According to PBE, Mn2SiGe (P21) has a magnetization M of 0.51 Bohr magnetons per atom. As measured, MnSi0.5Ge0.5 (alloy, B20 cubic chiral, P213) has a saturation moment per atom of 0.5 μB (high-field magnetization).

At the revPBE level, the (100) surface of rutile VO2 (P42/mnm) (11.5 Å film) shows a magnetization M of 0.33 Bohr magnetons per atom.

At the rev-vdW-DF2 level, tetragonal iron telluride (P4/nmm) shows a magnetization M of 0.98 Bohr magnetons per atom.

According to LDA, the (110) face of NiFe2NO (I4mm) (4.0 Å film) has a magnetization M of 1.14 Bohr magnetons per atom.

According to RPBE, the (100) face of Co-Cu compound Co2Cu (C2/m) (9.0 Å film) has a magnetization M of 1.12 Bohr magnetons per atom.

According to PBE, tetragonal perovskite SRO (I4/mcm) has a magnetization M of 0.38 Bohr magnetons per atom. Experimentally, SrRuO3 (orthorhombic perovskite, Pnma) has a saturation moment per atom of 0.28 μB.

According to PBE, the (111) face of Ag-Co compound AgCo3 (Pm-3m) (4.3 Å film) has a magnetization M of 1.38 Bohr magnetons per atom.

According to LDA, the (11-20) face of NiAs-type chromium monotelluride (P63/mmc) (10.1 Å film) has a magnetization M of 1.66 Bohr magnetons per atom.

At the revPBE level, vanadium tungsten oxide (VWO4) (Pc) shows a magnetization M of 0.17 Bohr magnetons per atom.

At the PBE level, the (100) face of Cu2Sb-type diiron arsenide (7.3 Å film) shows a magnetization M of 1.59 Bohr magnetons per atom.

According to PBEsol, the (0001) surface of hcp Co (P63/mmc) (4.0 Å film) has a magnetization M of 1.64 Bohr magnetons per atom.

At the LDA level, a (110) film of PtNi2 (about 8 Å thick ({100} on the underlying cubic axes), with Pd for the outermost Pt) shows a magnetization M of 0.53 Bohr magnetons per atom.

According to PBEsol, the (100) face of magnesium cobalt oxide (MgCo3O4) (C2/m) (14.3 Å film) (remark: not the ground state; doubtful) has a magnetization M of 1.12 Bohr magnetons per atom.

According to r2SCAN, the (100) face of Ni-Fe compound NiFe (C2/m) (8.1 Å film) has a magnetization M of 1.77 Bohr magnetons per atom.

At the vdW-DF-cx level, CdCl2-type CoCl2 (R-3m) shows a magnetization M of 1.00 Bohr magnetons per atom.

At the PBEsol level, the (11-20) face of Co-Cu compound CoCu (P-6m2) (8.6 Å film) shows a magnetization M of 0.82 Bohr magnetons per atom.